Computed values

According to r2SCAN+rVV10, Ag2SbTe3 (Immm) has a mean atomic volume of 26 A^3/atom. According to HSE06, Sr2TmTaO6 (P21/c) has a mean atomic volume of 14 A^3/atom. In experiments on Sr2TmTaO6 (P21/c), the volume is 13.90 Å³/atom (diffraction). According to r2SCAN+U, LiCoPO4 (lithium cobalt phosphate) (Cc) has a mean atomic volume of 12 A^3/atom. Experiment gives LiCoPO4 (Pnma) a volume of 10.15 Å³/atom (298 K, diffraction). At the r2SCAN level, YNi3ZnAl intermetallic (P-62m) shows a mean atomic volume of 15 A^3/atom. At the r2SCAN level, ZrSn2 intermetallic (Fddd) shows a mean atomic volume of 23 A^3/atom. According to r2SCAN+rVV10, La3B2N4 (Immm) has a mean atomic volume of 14 A^3/atom. According to r2SCAN, shandite-type Co3Sn2S2 has a mean atomic volume of 15 A^3/atom. As measured, Co3Sn2S2 (R-3m) has a volume of 15.54 Å³/atom (diffraction). At the r2SCAN level, VCrC (P21212) shows a mean atomic volume of 10 A^3/atom. At the r2SCAN+rVV10 level, BeB2C2 (Pmmn) shows a mean atomic volume of 8 A^3/atom. According to HSE06+D3, GeIBr (P3m1) has a mean atomic volume of 31 A^3/atom. According to r2SCAN, hexagonal pentatantalum trisilicide (P63/mcm) has a mean atomic volume of 16 A^3/atom. In experiments on Ta5Si3 (I4/mcm), the volume is 15.76 Å³/atom (diffraction). According to r2SCAN, Nd2O2Se (neodymium oxyselenide) (P-3m1) has a mean atomic volume of 20 A^3/atom. In the lab, Nd2O2Se (P-3m1) shows a volume of 19.12 Å³/atom (diffraction). According to rev-vdW-DF2, TiSe5 (titanium selenide) (Cmcm) has a mean atomic volume of 24 A^3/atom. According to r2SCAN, RbRhP (P4/nmm) has a mean atomic volume of 29 A^3/atom. According to r2SCAN+rVV10, Ca3N2 (Ia-3) has a mean atomic volume of 18 A^3/atom. According to vdW-DF3-opt2, CuTa2Te4 (copper tantalum telluride) (Pm) has a mean atomic volume of 24 A^3/atom.